Simulation summary

Within AM05, CsRbK2Cl4 in P2/m is found to have a calculated smallest direct gap of 5.069 eV. Within HSE06, GaAl3P2As2 in Amm2 (-2.4% biaxial strain in the (010) plane) is found to have a calculated smallest direct gap of 1.734 eV, an energy relative to the unstrained cell of 13.80 meV/atom and a mean in-plane stress, positive in tension of -4.317 GPa. rock-salt AgCl in Fm-3m was studied in HSE06@PBE, where its calculated smallest direct gap equals 4.736 eV. Experiment gives it a smallest direct gap of 5.1 eV (roughly, at an unstated temperature, from the absorption edge). CsSrCO3F in P-6m2 was studied in DD-PBE0, where its calculated smallest direct gap equals 8.169 eV. Ag4WO5 in I4/m was studied in HSE06, where its calculated smallest direct gap equals 0.814 eV. Within LDA (VWN), AlS2 in P-1 is found to have a calculated smallest direct gap of 1.406 eV. ZrNAt in Pmmn was studied in B3PW91, where its calculated smallest direct gap equals 1.971 eV. urea (CH4N2O) (P = 3 GPa) was studied in HSE06+D3, where its calculated smallest direct gap equals 6.890 eV and its hole mass (harmonic mean over directions) equals 4.415 m_e. When CH4N2O (P-421m) at ambient pressure is measured, the optical gap is 6.18 eV (optical data). Within HSE06, Li2Ga2S3Te in C2 is found to have a calculated smallest direct gap of 3.531 eV. LiBiSi2O6 in R3 was studied in SOGGA, where its calculated smallest direct gap equals 3.517 eV. MgAg2F8 in I422 was studied in GW (G₀W₀@PBEsol), where its calculated smallest direct gap equals 3.931 eV and its median energy of the optical transitions equals 7.101 eV. Within rev-vdW-DF2, Sc2Si4O11 in P-1 (+1.6% [100] uniaxial strain) is found to have a calculated smallest direct gap of 4.133 eV. Within HSE06, SrCd4O5 in C2/m is found to have a calculated smallest direct gap of 1.730 eV. Within RS-DDH, C6H9TlF3NO in P21/c is found to have a calculated smallest direct gap of 6.324 eV. Within PBEsol, beta-Si3N4 (-0.8% [0001] uniaxial strain) is found to have a calculated smallest direct gap of 4.497 eV. Experiment gives unstrained Si3N4 (c (cubic), Fd-3m) a band gap of 4.8 eV. ScAlN2 in C2/m was studied in LDA, where its calculated smallest direct gap equals 1.550 eV. Within HSE06+D3, C6H12Se2 in P-1 is found to have a calculated smallest direct gap of 2.922 eV. CBr2Se4 in Pna21 (+1.5% [010] uniaxial strain) was studied in v2-sregTM, where its calculated smallest direct gap equals 1.935 eV. Rb4TeSSe4 in Cm (+0.8% biaxial strain parallel to (100)) was studied in GLLB-SC, where its calculated smallest direct gap equals 2.037 eV. Within DSH, BaSrBi4O12 in C2/m (+0.8% biaxial strain parallel to (001)) is found to have a calculated smallest direct gap of 3.806 eV. PdSBr in C2/m (+3% (001) biaxial strain, out-of-plane dimension fixed) was studied in HSE06, where its calculated smallest direct gap equals 1.772 eV. Within EV93, CaTiGe2O7 in C2 (-1% biaxial strain parallel to (001)) is found to have a calculated smallest direct gap of 3.406 eV. Within B3LYP, RuAsSe in P21 (+2% biaxial strain in the (001) plane) is found to have a calculated smallest direct gap of 2.316 eV. Ca2HgC3N6 in C2/m (on the lattice of Cd2HgC3N6) was studied in HSE06, where its calculated smallest direct gap equals 3.253 eV.